DFT results

- BiSn₂K₂Sb [P3m1]: HSE06 calculated minimum direct band gap 0.42 eV, density 4.71 g/cm³, signed distance to the hull of all other phases (positive above) 1 meV atom⁻¹
- Er3Nb2B10 [P6/mmm], no spin: PBE G-modulus 194 GPa, Young's modulus 446 GPa
- LuEuN₂ [P4/mmm]: r2SCAN magnetization M 1.50 Bohr magnetons per atom
- potassium lutetium tetrafluoride (KLuF₄) [P4/mmm]: HSE06 calculated E_gap 8.42 eV
- Ge₃VO₈ [Pmmm]: r2SCAN density 5.83 g/cm³, signed distance to the hull of all other phases (positive above) 11 meV atom⁻¹, E_coh per atom 5.27 eV/atom
- Sn₂GaBa [I4/mmm]: r2SCAN magnetization M 0.00 Bohr magnetons per atom
- CoLaH₆ [R3̄m]: r2SCAN density 5.03 g/cm³, signed distance to the hull of all other phases (positive above) -55 meV atom⁻¹, E_coh per atom 3.30 eV/atom
- FeMoO₇As [R3]: r2SCAN volume 16.4 Å³ per atom
- Cu₃LaSi₂ [P6/mmm]: PBE ΔEf -0.29 eV/atom
- PdSrO₃ [Pm3̄m]: r2SCAN magnetization M 0.10 Bohr magnetons per atom
- Li4NiCuN2 [P6/mmm]: r2SCAN (remark: the magnetic order is undecided) magnetization M 0.13 Bohr magnetons per atom
- CoLi₂OS [P4/mmm]: r2SCAN site magnetic moment (max.) 2.31 μ_B, μ0M 0.00 T
- CeLa₂As₃ [I4/mmm]: r2SCAN ΔEf -1.81 eV/atom
- lithium iodide (LiI) [C2/c]: PBE magnetization M 0.00 Bohr magnetons per atom
- Pt₅Ir₂Ni₇Ta₆ [C2/m]: r2SCAN volume 14.2 Å³ per atom
- KAgS [Pnma]: r2SCAN ΔEf -0.81 eV/atom
- Cu₃Te₂O₆F₂ [C2/m]: r2SCAN+D4 ΔEf -1.11 eV/atom
- Pt₂KSe₃ [R3̄m]: r2SCAN+rVV10 ΔEf -0.72 eV/atom
- K₂GeP₂ [Ibam]: HSEsol calculated E_gap 1.85 eV
- dicopper telluride (Cu₂Te) [P3̄m1]: HSE06 magnetization M 0.00 Bohr magnetons per atom
- Cs2LiP7 [P1]: r2SCAN volume 32.5 Å³ per atom
- magnesium tetraphosphide (MgP₄) [P2₁/c]: r2SCANh volume 19.6 Å³ per atom; vs observed: volume = 19.46 Å³/atom (diffraction)
- HfAg₂Rb₂S₄ [C222]: HSE06 calculated minimum direct band gap 3.42 eV
- Ca₃BaSe₄ [P6₃/mmc]: PBE volume 28.7 Å³ per atom